First-principles data

## B2 Co3 Y1 [P6/mmm]
r2SCAN+rVV10 results
average volume per atom: 10.7 Å3/atom
measured: volume 11.11 Å³/atom (diffraction)

## Fe2 Lu1 O4 [R-3m]
optB86b-vdW results
unit-cell parameter a: 3.408 Å
lattice constant c: 25.102 Å
measured: a = 3.441, c = 25.28 Å (diffraction)